crystal; space group; case; theory; remark; result; measured
Ca₂Fe₃NiAs₄; Ibam, #72; -; r2SCAN; -; volume 18.1 Å³ per atom; -
Na₂PtPb; P6₃/mmc, #194; -; r2SCAN+rVV10; -; formation energy -0.29 eV per atom; -
HgTa₂O₆; Cmc2₁, #36; -; PBE; -; computed least direct gap 2.78 eV; -
MnFeCo4Ge2; P4/mmm; -; r2SCAN; -; magnetic moment 1.38 μB per atom; -
NbBr₄F; I4̄, #82; start: r²SCAN; G₀W₀@r2SCAN; -; "least direct gap by G0W0 from r2SCAN 3.58 eV; excess of the least direct gap over the band gap by G0W0 from r2SCAN 0.02 eV"; -
Mn(CN2)2; P-3m1; -; r2SCAN+rVV10; -; "largest atomic moment 2.82 μB; magnetisation 0.00 T; lead of parallel spins over the best other order -31 meV per magnetic atom"; -
Al₂AsTe; P6₃/mmc, #194; -; r2SCAN; -; volume 27.8 Å³ per atom; -
KCrF6; R-3; -; r2SCAN+U; -; formation energy -2.61 eV per atom; -
NiB; I41/amd; -; PBE; -; volume 8.1 Å³ per atom; NiB (Cmcm): volume 8.02 Å³/atom (diffraction)
palmierite-type Ba3Nb2O8; R-3m; -; r2SCAN; -; bulk modulus 74 GPa; -
K₂Lu₅Au₃O₁₀; R3̄m, #166; -; HSE06; -; computed least direct gap 3.59 eV; -
NaCaAs; F4̄3m, #216; -; r2SCAN+rVV10; -; magnetic moment 0.00 μB per atom; -
La2SnO2S3; C2/m; -; PBE; -; volume 23.3 Å³ per atom; -
NaScCrF₆; Pc, #7; -; r2SCAN+U; -; "density 3.26 g/cm³; energy above competing phases 32 meV/atom"; -
GdPt3; Pm-3m; -; PBE; -; volume 17.8 Å³ per atom; volume 17.12 Å³/atom (diffraction)
CaMnO₂; C2/c, #15; -; a study of an altermagnet's splitting in HSE06 (with r2SCAN+U's k-mesh correction); -; mean altermagnetic splitting in HSE06 0.028 eV; -
LiNiPt₂O₆; C2/m, #12; -; r2SCAN+U; the magnetic order is undecided; magnetic moment 0.00 μB per atom; -
Na₂AgSb; F4̄3m, #216; -; r2SCAN; -; computed least direct gap 0.08 eV; -
Zr₆Al₂O; Fm3̄m, #225; -; r2SCAN; -; magnetic moment 0.00 μB per atom; -
Cs3NF6; P-1; -; r2SCAN; -; formation energy -1.78 eV per atom; -
W₉In; P4/mmm, #123; -; r2SCAN; -; formation energy 0.17 eV per atom; -
Li3TlHgSe3; P2221; -; HSE06; -; computed band gap 1.62 eV; -
KTaS₃; P6₃mc, #186; -; r2SCAN+rVV10; -; "density 4.23 g/cm³; cohesive energy 4.97 eV/atom"; -
Na2SiN2; Ibam; -; HSE06; -; "computed least direct gap 3.87 eV; density 2.73 g/cm³; energy above competing phases 13 meV/atom"; -